Computed values

Crystal  Symmetry  System  experimental value  Method  Remark  Result
Hf1 Sn1 Te4  -  two-dimensional structure  -  DFT-PBE  -  density of states within about 0.2 eV of the Fermi level 0.306 states/eV per atom
alpha′-CoFe  -  under uniaxial strain of +3% in the [111] direction  unstrained CoFe (CuZn type, Pm-3m): ordered moment = 3 μB (for Fe, ordered state)  DFT-PBE  -  density of states within about 0.2 eV of the Fermi level 0.669 states/eV per atom; mean Fermi velocity 3.962 10⁵ m/s; spin polarisation near the Fermi level -54.91 %; largest spin moment on one atom 2.818 μB; energy relative to the unstrained cell 9.451 meV/atom; uniaxial stress, positive in tension 8.728 GPa
Ag1 Ga1 Se1 Te1  R3m  -  -  PBE+D3(BJ)  -  density of states within about 0.2 eV of the Fermi level 0.680 states/eV per atom; mean Fermi velocity 4.647 10⁵ m/s
Hf1 Se2 Te2 Zr1  -  two-dimensional structure  -  MS2  doubtful  density of states within about 0.2 eV of the Fermi level 0.149 states/eV per atom
hcp Co  P63/mmc  +1.6% biaxial strain in the (0001) plane, other dimensions held  unstrained Co (P63/mmc): ordered moment = 1.71 μB (powder, for Co)  DFT-r2SCAN  -  density of states within about 0.2 eV of the Fermi level 0.795 states/eV per atom; mean Fermi velocity 3.546 10⁵ m/s; spin polarisation near the Fermi level -67.50 %; largest spin moment on one atom 1.911 μB; mean in-plane stress, positive in tension 8.610 GPa
Pr2AuO4  I4/mmm  -  -  DFT-PBEsol  -  density of states within about 0.2 eV of the Fermi level 1.973 states/eV per atom; spin polarisation near the Fermi level 97.36 %; largest spin moment on one atom 1.814 μB
EuAl2Si2  P-3m1  +1.5% uniaxial strain along [0001], other dimensions held  -  DFT-r2SCAN  doubtful  density of states within about 0.2 eV of the Fermi level 0.513 states/eV per atom; spin polarisation near the Fermi level 78.40 %
WMoSi4  C2/m  -  -  DFT-PBE  -  density of states within about 0.2 eV of the Fermi level 0.082 states/eV per atom
Ag1 Pd1  P3m1  +2.4% biaxial (11-20) strain at constant perpendicular cell length  -  DFT-PBE  -  density of states within about 0.2 eV of the Fermi level 0.786 states/eV per atom; mean Fermi velocity 4.110 10⁵ m/s; energy relative to the unstrained cell 15.16 meV/atom; mean in-plane stress, positive in tension 5.737 GPa
As2 Se3 V3  P-62m  sheared by +4.5% between the [0001] and [1-100] axes  -  DFT-PBEsol  not the ground state  density of states within about 0.2 eV of the Fermi level 0.773 states/eV per atom; spin polarisation near the Fermi level 40.44 %; largest spin moment on one atom 0.966 μB; energy relative to the unstrained cell 1.941 meV/atom; shear stress 0.860 GPa
WNbO4  Cmmm  -  -  DFT-PBEsol  -  density of states within about 0.2 eV of the Fermi level 0.496 states/eV per atom
VCo2Pb  Fm-3m  -  -  DFT-r2SCAN  -  density of states within about 0.2 eV of the Fermi level 0.802 states/eV per atom; mean Fermi velocity 1.524 10⁵ m/s; spin polarisation near the Fermi level 99.39 %; largest spin moment on one atom 1.191 μB
Ca1 Ga1 N1  P4/nmm  -  -  DFT-PBEsol  -  density of states within about 0.2 eV of the Fermi level 0.146 states/eV per atom
dhcp Al  P63/mmc  -  -  DFT (LDA)  -  density of states within about 0.2 eV of the Fermi level 0.398 states/eV per atom; mean Fermi velocity 13.04 10⁵ m/s
C2 Nb1 Zr1  R-3m  fixed HfZrC₂ cell  -  SCAN  -  density of states within about 0.2 eV of the Fermi level 0.327 states/eV per atom; mean Fermi velocity 6.290 10⁵ m/s
Fe1 Mn1 Ti2  P4/mmm  +2.25% biaxial (001) strain at constant perpendicular cell length  -  LDA (VWN)  -  density of states within about 0.2 eV of the Fermi level 0.764 states/eV per atom; mean Fermi velocity 3.325 10⁵ m/s; spin polarisation near the Fermi level -28.49 %; largest spin moment on one atom 0.562 μB
Ag2 Al1 As1 Ir2  P4mm  -  -  LAK  doubtful  density of states within about 0.2 eV of the Fermi level 0.146 states/eV per atom
Hg1 Li5  P-6m2  -  -  r²SCAN+D4  -  density of states within about 0.2 eV of the Fermi level 0.418 states/eV per atom
C2 Ta1 V1  R-3m  -  -  DFT-PBEsol  -  density of states within about 0.2 eV of the Fermi level 0.407 states/eV per atom; mean Fermi velocity 4.930 10⁵ m/s
Ag3 Cu3 Sb1 Sn1  Pmm2  -  -  revTPSS  -  density of states within about 0.2 eV of the Fermi level 0.215 states/eV per atom
calcium disilicide  P6/mmm  fixed BaSi₂ cell  -  WC  -  density of states within about 0.2 eV of the Fermi level 0.565 states/eV per atom; mean Fermi velocity 7.220 10⁵ m/s
ZrMoGeSi3  Amm2  -0.75% uniaxial strain along [100]  -  DFT-PBEsol  -  density of states within about 0.2 eV of the Fermi level 0.397 states/eV per atom; energy relative to the unstrained cell 0.827 meV/atom; uniaxial stress, positive in tension -2.339 GPa
CdTe  P63/mmc  -  -  revPBE+D3(BJ)  -  density of states within about 0.2 eV of the Fermi level 0.197 states/eV per atom; mean Fermi velocity 4.998 10⁵ m/s; energy relative to the wurtzite structure 50.06 meV/atom
ReMoS3Se  P3m1  at 6 GPa  -  DFT (LDA)  -  density of states within about 0.2 eV of the Fermi level 0.514 states/eV per atom